MoGeO$_{4}$ [I$\bar{4}$m2], at 6 GPa
functional: PBEsol
lowest optical phonon frequency at Γ (imaginary shown as negative): 146.7 1/cm

3R-MoS$_{2}$ [R3m], +2.4% uniaxial strain along [11-20], other dimensions held
functional: r2SCAN+rVV10
calculated direct band gap: 1.659 eV

Ga$_{2}$S$_{2}$Te [I4$_{1}$md]
functional: PBEsol
remark: without LO-TO splitting
top zone-centre optical mode: 377 1/cm

Ta$_{5}$HfC$_{6}$ [P$\bar{3}$m1]
functional: PBEsol
unit cell dimension a: 3.159 Å
c-axis lattice parameter: 15.47 Å
density: 14.34 g/cm3
mean nearest-neighbour distance: 2.227 Å

T′-phase praseodymium cuprate, +0.5% isotropic strain within the (001) plane
functional: MACE-MPA-0 (machine-learned potential)
V/N: 14 Å³/atom
experiment: unstrained Pr2CuO4 (I4/mmm): volume 13.69 Å³/atom (diffraction)

SnSiGe2 [I-42d], +2% uniaxial strain along [001], other dimensions held
functional: PBE
remark: without LO-TO splitting
top zone-centre optical mode: 360 1/cm

TiSnBa$_{2}$O$_{6}$ [P4/mmm], +4.5% biaxial strain in the (001) plane
functional: PBE
unit cell dimension a: 6.064 Å
c-axis lattice parameter: 4.014 Å
density: 6.043 g/cm3
mean nearest-neighbour distance: 2.224 Å
minimum distance from Ti to its nearest neighbors: 2.007 Å
distance from titanium to the furthest atom in its first coordination sphere: 2.083 Å

Co$_{2}$Pd$_{2}$Fe$_{3}$Mn [P4mm]
functional: PET-OMat-S (machine-learned potential)
remark: without LO-TO splitting
top zone-centre optical mode: 270 1/cm

NbZr$_{2}$RuN$_{4}$ [Cmmm]
functional: PET-MAD-S 1.6 (machine-learned potential)
remark: without LO-TO splitting
top zone-centre optical mode: 563 1/cm

PdZrGe$_{2}$ [Pmc2$_{1}$]
functional: PBEsol
density of states N(E) averaged over approximately E$_{F}$ ± 0.2 eV: 0.514 states/eV per atom

Co$_{9}$WTaTi [P3m1], +1.2% uniaxial strain along [0001]
functional: EAM (force field)
strain energy: 1.469 meV atom⁻¹
uniaxial stress (tension positive): 3.166 GPa

GeTiO$_{4}$ [F$\bar{4}$3m], on the lattice of GeSiO4
functional: PBEsol
electron band mass: 3.60 m₀